Within PET-OMat-S (machine-learned potential), Hf$_3$MnCo$_2$ in P$\bar{3}$m1 is found to have a K$_0$ of 156 GPa.
Within PBEsol, GaAl$_2$P$_3$ in P3m1 is found to have a K$_0$ of 86 GPa.
Within rVV10, C$_4$H$_{20}$Al$_4$Cl$_2$P$_2$O$_6$ in P$\bar{1}$ (remark: doubtful: the cell isn't fully relaxed) is found to have a K$_0$ of 18 GPa.
Ta$_2$W$_3$Ti$_2$ in R$\bar{3}$m was studied in EAM (force field), where its K$_0$ equals 203 GPa.
ordered Rb$_{0.5}$K$_{0.5}$PbSb in P3m1 was studied in PBEsol, where its K$_0$ equals 20 GPa.
In the lab, SiC (phase not stated) shows a bulk modulus of 227 GPa. SiC in P3m1 was studied in HSE06, where its K$_0$ equals 221 GPa.
Within PET-OMat-S (machine-learned potential), KPtH$_3$ in P6$_3$/mmc (on the lattice of KPdH3) is found to have a K$_0$ of 31 GPa.
Within PET-OMAD-S (machine-learned potential), Pb$_3$CdS$_4$ in R$\bar{3}$m is found to have a K$_0$ of 60 GPa.
Within MACE-MPA-0 (machine-learned potential), SrInSn$_4$ in Immm is found to have a K$_0$ of 34 GPa.
Within PBEsol, Co$_3$Mo$_2$Al in P4/mmm is found to have a K$_0$ of 252 GPa.
Within PBEsol, ordered Mg$_{0.4}$Hg$_{0.6}$Se in I$\bar{4}$m2 is found to have a K$_0$ of 49 GPa.
Pb$_3$SSe$_2$ in P$\bar{3}$m1 was studied in PET-MAD-S 1.6 (machine-learned potential), where its K$_0$ equals 50 GPa.
Li$_3$POSe$_3$ in Cm was studied in SevenNet-0 (machine-learned potential), where its K$_0$ equals 23 GPa.
Within PBEsol, BaSrSn2Se4 in P2/m is found to have a K$_0$ of 48 GPa.
Within SevenNet-l3i5 (machine-learned potential), Cd$_4$Bi$_3$SbO$_{14}$ in C2/m is found to have a K$_0$ of 117 GPa.
Mg2CuGaSe4 in Ama2 was studied in PET-MAD-S 1.6 (machine-learned potential), where its K$_0$ equals 53 GPa.
Zr$_2$PdAu$_3$Al$_2$ in P3m1 was studied in EAM (force field), where its K$_0$ equals 99 GPa.
Within r2SCAN, Cu$_4$AgAl in C2/m is found to have a K$_0$ of 142 GPa.
Hf$_2$CrAg in P4/mmm was studied in r2SCAN, where its K$_0$ equals 133 GPa.
Within r2SCAN, TaMnPd$_6$ in P4/mmm is found to have a K$_0$ of 187 GPa.
MnGe2 in I4/mmm was studied in HSE06 (remark: doubtful), where its K$_0$ equals 62 GPa.
Within vdW-DF-C09, CdHfN$_2$ in P3m1 is found to have a K$_0$ of 178 GPa.
Experimentally, AlSb (zincblende, F-43m) has a bulk modulus of 58.2 GPa. Within PET-OMat-S (machine-learned potential), wurtzite AlSb in P63mc is found to have a K$_0$ of 47 GPa.
As measured, LaAlO3 (rhombohedral perovskite, R-3c) has a bulk modulus of 177 GPa (XRD). LaAlO$_3$ in Imma was studied in PBEsol, where its K$_0$ equals 195 GPa.